First-principles data

r²SCAN+rVV10 run on Cs3Ag3Bi2 (P-3m1, #164) finished: magnetization M = 0.00 μ_B/atom
DFT-r2SCAN run on LiMnVF6 (P4_2nm, #102) finished: mean atomic volume = 11.6 Å³/atom; vs experiment: volume 11.72 Å³/atom (293 K, diffraction)
DFT-r2SCAN run on Sc3Ni4Si4 (Immm, #71) finished: G = 102 GPa, tensile modulus = 249 GPa
the RPA on formation and cohesion (on PBEsol's orbitals) run on Y2AlGe2 (Immm, #71) finished: E_f (RPA) = -0.83 eV per atom, RPA cohesive energy = 4.54 eV per atom